[LDA (VWN)] PtCoY2 (space group No. 123), lattice fixed to that of Y2CoNi: D(E) averaged from about 0.2 eV below to about 0.2 eV above E_F = 0.621 states/eV per atom, average electron speed at the Fermi level = 4.636 10⁵ m/s, spin polarisation of the electronic states near the Fermi level = -11.07 %, maximum site-projected spin moment = 0.441 μ_B
[MACE-MPA-0 (machine-learned potential)] ZrSc2Ca3O9 (space group No. 164): lowest zone-centre optic mode frequency (negative when imaginary) = -193.9 cm⁻¹
[PBEsol] KFeSe2 (space group C2/c), -0.75% biaxial strain in the (001) plane: maximum site-projected spin moment = 2.683 μ_B, elastic strain energy = 0.434 meV/atom, half-trace of the in-plane stress tensor (compression negative) = -0.302 GPa [experiment: unstrained KFeSe2 (C2/c): ordered moment = 3 μB (for Fe, moment perpendicular to chain)]
[r2SCAN+SOC] SrAlO3 (space group Pm-3m): calculated VBM–CBM gap = 0.00 eV
[r2SCAN] Sn4CdSe5 (space group No. 139): formation enthalpy = -0.45 eV atom⁻¹
[r2SCAN] Sc2PdSi2 (space group C2/m), +2.4% uniaxial strain along [001] (remark: doubtful: the average over energy may be far from the value at the Fermi level itself, and can even change the other way): D(E) averaged from about 0.2 eV below to about 0.2 eV above E_F = 0.684 states/eV per atom
[MACE-MPA-0 (machine-learned potential)] Ni2YMg (space group No. 194): volume per atom = 17.4 Å³/atom
[PET-OMAD-S (machine-learned potential)] AlBa2O4 (space group No. 139): Voigt–Reuss–Hill shear modulus = 46.53 GPa, Young's modulus (Voigt–Reuss–Hill average) = 121.1 GPa, second-order elastic constant C11 = 156.1 GPa, second-order elastic constant C12 = 78.69 GPa, second-order elastic constant C13 = 70.31 GPa, second-order elastic constant C33 = 161.1 GPa
[LDA] alpha-TeO2 (space group P41212), +2% uniaxial strain along [001]: volume per atom = 13.9 Å³/atom [experiment: unstrained TeO2 (P41212): volume = 14.70 Å³/atom (diffraction)]
[PBEsol0] Zn4SbP3Br4 (space group No. 8), lattice fixed to that of Zn4SbP3I4: calculated lowest direct band-gap energy E_dir = 1.300 eV
[mBEEF] Mg3NbIr4 (space group I4/mmm): D(E) averaged from about 0.4 eV below to about 0.4 eV above E_F = 0.260 states/eV per atom
[PBEsol] FeCsI3 (space group No. 194), ferromagnetic: volume per atom = 36.4 Å³/atom
[HSE06] AlCuPd2 (space group No. 225): calculated VBM–CBM gap = 0.00 eV
[r2SCAN] WGeO4 (space group No. 52), biaxial ε_∥ = +1%, (001) plane (remark: doubtful): hole effective mass (harmonic mean over directions) = 2.791 m_0
[PBEsol] lithium hexafluorohafnate (space group No. 162), under an applied pressure of 6 GPa: volume per atom = 10.1 Å³/atom [experiment: Li2HfF6 (P-31m) at ambient pressure: volume = 11.06 Å³/atom (293 K, diffraction)]
[r2SCAN] ScBiSn2Se2S3 (space group No. 8), (001) biaxial strain, ε_∥ = +3.6%, ε_⊥ = 0 (remark: doubtful): electron band mass = 0.25 m_0